Computed values

orthorhombic MgZnCu (Imma), +3.6% uniaxial strain along [100]; SevenNet-l3i5 (machine-learned potential); E(ε) − E(0) 4.259 meV/atom; σ_uniaxial (tensile > 0) 2.381 GPa
hexagonal zinc telluride (P6₃mc); DFT-PBEsol; volume 28.0 Å³ per atom; vs experimental value: ZnTe (F-43m): volume 28.22 Å³/atom (diffraction)